Simulation summary

| Crystal | Symmetry | System | expt. | Method | Remark | Static permittivity |
|---|---|---|---|---|---|---|
| BiLaNa2Te3S | Pm | - | - | DFT (PBEsol) | - | 22.9 |
| SnCdK2S4 | C2 | uniaxial [010] strain of +1.6% | - | r2SCAN+D3(BJ)-ATM | - | 8.5 |
| LiLa2CuO2S2 | P-4m2 | - | - | DFT (r2SCAN) | - | 18.6 |
| Ba2ScSbO6 | Fm-3m | +1.5% biaxial strain in the (001) plane | unstrained Ba2ScSbO6 (tetragonal): static permittivity = 24.3 (at 1 MHz) | DFT (PBEsol) | - | 26.1 |
| GaMgAsO | Pca2_1 | - | - | DFT (r2SCAN) | - | 12.2 |
| SnThLi2Se4 | P2/m | ε_biax = -3% in the (001) plane | - | DFT (r2SCAN) | doubtful | 38.6 |
| Ga2Al2PAs3 | Fmm2 | +0.75% biaxial strain in the (001) plane | - | DFT (PBEsol) | doubtful | 13.1 |
| VBiO5 | C2/c | +1.5% biaxial strain in the (001) plane, other dimensions held | - | DFT (PBEsol) | doubtful | 14.6 |
| AgLaF4 | P4/mmm | - | - | DFT (r2SCAN) | - | 9.5 |
| rubidium hexafluorotantalate(V) | Fm-3m | - | - | SG4 | - | 3.6 |
| AlZnAsO | Pca2_1 | - | - | DFT (PBEsol) | doubtful | 15.3 |
| scheelite-type yttrium vanadate | - | uniaxial [001] strain of -2% | unstrained YVO4 (I41/amd): static permittivity = 9.9 (polycrystal, microwave dielectric measurement) | DFT (PBEsol) | - | 16.5 |